DFT results

SnSb2Se2Te2 (space group No. 8); rVV10; volume per atom: 31.3 Å³ per atom
NiNbO4 (space group No. 13); r2SCAN+rVV10; volume per atom: 10.2 Å³ per atom
Bi2Sb2S3Te3 (space group No. 8); GGA-PBEsol; volume per atom: 28.7 Å³ per atom
fluorite-type MgF2 (space group Fm-3m); GGA-PBEsol; volume per atom: 10.0 Å³ per atom; vs observed: MgF2 (P42/mnm): volume = 10.88 Å³/atom (diffraction)
ordered Sn0.375Si0.625 (space group No. 6); DFT-LDA; volume per atom: 24.3 Å³ per atom
η-AuSn4 (space group Ccce); GGA-PBEsol; volume per atom: 24.9 Å³ per atom; vs observed: AuSn4 (Aea2): volume = 24.84 Å³/atom (diffraction)
diamond cubic Sn; DFT-LDA; volume per atom: 34.3 Å³ per atom; vs observed: volume = 34.19 Å³/atom (diffraction)
wurtzite AlN; MACE-MPA-0 (machine-learned potential); volume per atom: 10.7 Å³ per atom; vs observed: volume = 10.43 Å³/atom (diffraction)
MnTe2 (space group Pa-3); GGA-PBE; volume per atom: 24.9 Å³ per atom; vs observed: volume = 27.89 Å³/atom (diffraction)
TaMoSe4 (space group Cm); r2SCAN+rVV10; volume per atom: 21.3 Å³ per atom
Sr2SnBiP2 (space group P4mm); revPBE; volume per atom: 30.9 Å³ per atom
HfTiSn2O8 (space group Imm2); GGA-PBE; volume per atom: 12.2 Å³ per atom
InCo (space group No. 221); PET-OMat-S (machine-learned potential); volume per atom: 15.3 Å³ per atom
PdAg2 (space group No. 12); GGA-PBEsol; volume per atom: 15.8 Å³ per atom
LiCuO (space group No. 139); GGA-PBE; volume per atom: 11.7 Å³ per atom; vs observed: volume = 11.50 Å³/atom (diffraction)
Pd4Pt2Ge3 (space group Amm2); PET-OMat-S (machine-learned potential); volume per atom: 15.7 Å³ per atom
MoAs2 (space group I4/mmm); GGA-PBEsol; volume per atom: 15.8 Å³ per atom; vs observed: MoAs2 (C2): volume = 16.77 Å³/atom (diffraction)
ScGa2AlO6 (space group No. 8); MACE-MPA-0 (machine-learned potential); volume per atom: 11.1 Å³ per atom
ordered Sn0.2Si0.3Ge0.5 (space group No. 44); LAK; volume per atom: 25.2 Å³ per atom
ordered InAs0.5Sb0.5 (space group No. 156); GGA-PBE; volume per atom: 33.0 Å³ per atom
La7Sc (space group No. 187); GGA-PBEsol; volume per atom: 32.9 Å³ per atom
4H-Ge (space group No. 194); DFT-LDA; volume per atom: 21.8 Å³ per atom; vs observed: Ge (Fd-3m): volume = 22.64 Å³/atom (298 K, diffraction)
GdZn (space group Pm-3m); GGA-PBEsol; volume per atom: 22.1 Å³ per atom; vs observed: volume = 23.68 Å³/atom (diffraction)
KTaO3 (space group No. 148); r2SCAN meta-GGA; volume per atom: 15.3 Å³ per atom; vs observed: KTaO3 (Pm-3m): volume = 12.69 Å³/atom (298 K, diffraction)